Cs2NaCoF6 in Fm-3m, -1.5% uniaxial strain along [111], other dimensions held by DFT-PBEsol → mean nearest-neighbour distance 2.203 angstrom, smallest first-neighbour distance of cobalt 1.943 angstrom, longest Co–X distance (X = first-shell neighbor) 1.943 angstrom
ordered W<sub>0.25</sub>Mo<sub>0.75</sub>SSe in Pm, monoclinic, +2% (001) biaxial strain, out-of-plane dimension fixed by GFN1-xTB (tight binding) (remark: doubtful: it relaxed to a cell whose proportions differ from the given one's by over 8%) → hole conductivity effective mass (directional harmonic mean) 0.960 m0, strain-induced change in total energy 8.326 meV per atom, average in-plane normal stress (+ tensile, − compressive) 3.434 GPa
LaPd2As2 in P4/mmm by PET-OMat-S (machine-learned potential) → Hill shear modulus 26.26 GPa, E<sub>VRH</sub> 71.87 GPa, elastic stiffness c11 150.5 GPa, elastic stiffness c12 61.38 GPa, elastic stiffness c13 62.84 GPa, elastic stiffness c33 144.0 GPa
ordered Ge<sub>0.5</sub>Si<sub>0.5</sub>O<sub>2</sub> in Cmmm, orthorhombic, +3% (001) biaxial strain by HSE06@PBE → computed minimum vertical band gap 4.675 eV
O<sub>5</sub>Ta<sub>2</sub> in Pmmn, orthorhombic by HSE06@PBE → computed energy band gap 4.02 eV [lab value: O5Ta2 (Amm2): band gap 4.0 eV (powder, diffuse reflectance)]
As<sub>2</sub>Ga<sub>3</sub>P in Cm, monoclinic, under uniaxial strain of -1% in the [010] direction by DFT-PBE → lowest zone-centre optic mode frequency (negative when imaginary) 64.92 cm^-1
MgO<sub>2</sub>Sn in Aem2, orthorhombic by rev-vdW-DF2 → average volume per atom 13.3 Å³/atom
NiAs-type MoN, applied [0001]–[11-20] shear of +3% by MACE-MPA-0 (machine-learned potential) → strain-induced change in total energy 5.466 meV per atom, shearing stress 5.844 GPa
Si2CGe in Cm, +2.4% biaxial strain in the (010) plane by DFT-PBE → computed energy band gap 0.00 eV
n = 2 Ruddlesden–Popper O<sub>7</sub>Sr<sub>3</sub>Ti<sub>2</sub> by DFT-r2SCAN → computed energy band gap 2.26 eV [lab value: band gap 3.14 eV (powder, UV-visible diffuse reflectance)]
33R-CSi, under uniaxial strain of +1.6% in the [0001] direction, other dimensions fixed by DFT-HSE06 → computed minimum vertical band gap 4.112 eV [lab value: unstrained CSi (cubic, F-43m): smallest direct gap 6.0 eV (300 K)]
Al2Cu in C2/m by DFT-r2SCAN → smallest first-neighbour distance of aluminum 2.596 angstrom, longest Al–X distance (X = first-shell neighbor) 2.847 angstrom
4H-Si in P63/mmc by PET-OMAD-S (machine-learned potential) → average volume per atom 20.0 Å³/atom [lab value: Si (Fd-3m): volume 20.02 Å³/atom (diffraction)]
ordered Mg<sub>0.5</sub>Zn<sub>0.5</sub>O in P3m1, trigonal by PBEsol+U+D4 → total-energy difference E − E(ordered P-3m1) -1.416 meV per atom
L12 AlPt<sub>3</sub>, lattice fixed to that of FePt<sub>3</sub> by DFT (LDA) → lowest zone-centre optic mode frequency (negative when imaginary) 110.4 cm^-1
ordered Ga<sub>0.5</sub>Al<sub>0.5</sub>P in P3m1, trigonal by GFN1-xTB (tight binding) → average volume per atom 21.9 Å³/atom
TaC in P-62m by r²SCAN+SOC → DOS within ~0.2 eV of E<sub>F</sub> 0.549 states/eV per atom
GeSb2S4 in I-4m2 by DFT-PBEsol → a-axis length 5.410 angstrom, c-axis lattice parameter 10.70 angstrom, density 4.713 g/cm3, mean nearest-neighbour distance 2.679 angstrom
Ba<sub>2</sub>NbO<sub>6</sub>Ti in P4/mmm, tetragonal, applied [100]–[001] shear of +2.25% by DFT-PBE → DOS within ~0.2 eV of E<sub>F</sub> 0.221 states/eV per atom
ordered Ge<sub>0.25</sub>Si<sub>0.75</sub> in Pmn2<sub>1</sub>, orthorhombic, +3% (010) biaxial strain by GFN1-xTB (tight binding) → lowest zone-centre optic mode frequency (negative when imaginary) 84.81 cm^-1
CoCu3 in I4/mmm by DFT-PBEsol → intraband plasma frequency ω<sub>p</sub> (E ∥ c) 5.823 eV, directionally averaged resistivity–mean free path product 8.212 10⁻¹⁶ Ω m², basal-plane resistivity scaling figure of merit (ρ<sub>0λ</sub>) 8.616 10⁻¹⁶ Ω m², ρλ along the c-axis 7.506 10⁻¹⁶ Ω m²
LiMn in Pm-3m, cubic by DFT-r2SCAN (remark: not the ground state) → DOS within ~0.2 eV of E<sub>F</sub> 0.664 states/eV per atom, Fermi-surface average of v<sub>F</sub> 5.280 10⁵ m/s, spin polarization around the Fermi energy -47.45 %, largest local magnetic moment (spin contribution) 4.180 Bohr magnetons
AsFeSb in Pmn2<sub>1</sub>, orthorhombic, +1% (001) biaxial strain, out-of-plane dimension fixed by DFT-PBE → lowest zone-centre optic mode frequency (negative when imaginary) 88.30 cm^-1
MgN<sub>2</sub>Si in R3m, rhombohedral by vdW-DF-C09 → E<sub>f</sub> -1.13 eV per atom